Simulation summary

Crystal  Symmetry  Functional  Volume [Å³/atom]  experiment
MnMgO3 ilmenite  -  r2SCAN+U  9.7  -
tetragonal OsMn4V5  P4/mmm, no. 123  r2SCAN  13.3  -
zinc blende CdSe  -  r2SCAN  28.9  CdSe (P63mc): volume 28.05 Å³/atom (diffraction)
monoclinic VMg4O5  C2/m, no. 12  HSE06  9.4  -